Calculated properties

r²SCAN+U gives monoclinic CaLaFeMoO6 [#4] a bulk modulus of 177 GPa.
r²SCAN+rVV10 gives Cu2CdGeTe2Se2 [C2] a bulk modulus of 60 GPa.
r2SCAN gives orthorhombic calcium orthostannate [#55] a bulk modulus of 132 GPa. Experiment gives it a bulk modulus of 125 GPa (orthorhombic Pb2PtO4-type, 300 K, high-pressure synchrotron powder XRD).
r²SCAN+U predicts that CaCrO4 [I41/amd] has a bulk modulus of 80 GPa. Measurements on it find a bulk modulus of 103.7 GPa (powder, energy-dispersive X-ray diffraction in a diamond anvil cell).
r2SCAN gives cubic Sc2Pd [#227] a bulk modulus of 95 GPa.
PBEsol predicts that cubic MgNi2Sb [#225] has a bulk modulus of 127 GPa.
r2SCAN predicts that monoclinic ZnZrNb2O8 [#3] has a bulk modulus of 166 GPa.
r²SCAN+rVV10 gives Sn2As2Te5 [P-3m1] a bulk modulus of 40 GPa.